Y3RuO6 (R-3), neutral Cu interstitial, 40-atom cell | PBEsol | calculated maximum bandgap in the neighbourhood of the Fermi energy: 1.379 eV | calculated E_gap (HOMO-LUMO): 0.000 eV
Ag2AlBS4 (I-4), Zn substituting for B, 1 in 5 | LDA | calculated maximum bandgap in the neighbourhood of the Fermi energy: 1.784 eV | calculated E_gap (HOMO-LUMO): 0.000 eV
rutile GeO₂ (P4₂/mnm, no. 136), Pd_Ge, 1 in every 16 substituted | HSE06 | calculated maximum bandgap in the neighbourhood of the Fermi energy: 3.478 eV | calculated E_gap (HOMO-LUMO): 3.478 eV; vs lab value: undoped GeO2 (rutile, P42/mnm): band gap = 4.68 eV (10 K, optical absorption)
ZrSn2Se6, neutral Se-on-Sn antisite in a sheet, 36-atom cell | HSE06 (remark: doubtful) | calculated maximum bandgap in the neighbourhood of the Fermi energy: 1.107 eV | calculated E_gap (HOMO-LUMO): 1.107 eV
Sn₄ZrS₆Se₄ (P3m1, no. 156), P_S (site 4 of 6), 1 in every 18 substituted | revPBE0 | calculated maximum bandgap in the neighbourhood of the Fermi energy: 1.628 eV | calculated E_gap (HOMO-LUMO): 1.628 eV | net spin magnetisation per cell: 1 μB | maximum local spin moment: 0.480 μB
Cd5S3Se2 (C2), neutral Cd vacancy (site 1 of 3), 30-atom cell | r2SCAN+D3(BJ) | calculated maximum bandgap in the neighbourhood of the Fermi energy: 1.336 eV | calculated E_gap (HOMO-LUMO): 1.336 eV
Nb₂AlScO₈ (Cm, no. 8) | r2SCAN | calculated maximum bandgap in the neighbourhood of the Fermi energy: 3.765 eV | calculated E_gap (HOMO-LUMO): 3.765 eV
BaScCuSe3 (Cmcm), Pb substituting for Cu, 25% Pb | HSE06 | calculated maximum bandgap in the neighbourhood of the Fermi energy: 1.060 eV | calculated E_gap (HOMO-LUMO): 0.000 eV
Hf2N2O (P21/m) | PBEsol | calculated maximum bandgap in the neighbourhood of the Fermi energy: 1.070 eV | calculated E_gap (HOMO-LUMO): 1.070 eV
TiSi6C7 (Imm2) | rev-vdW-DF2 | calculated maximum bandgap in the neighbourhood of the Fermi energy: 1.264 eV | calculated E_gap (HOMO-LUMO): 1.264 eV
YNaO₂ (C2/c, no. 15), neutral Hᵢ, 32 atoms/cell | DD-RSH-CAM | calculated maximum bandgap in the neighbourhood of the Fermi energy: 4.816 eV | calculated E_gap (HOMO-LUMO): 2.235 eV | net spin magnetisation per cell: 1 μB | maximum local spin moment: 0.112 μB
Hg2SSe (I-42d), neutral S vacancy, 32-atom cell | HSE06 | calculated maximum bandgap in the neighbourhood of the Fermi energy: 0.897 eV | calculated E_gap (HOMO-LUMO): 0.897 eV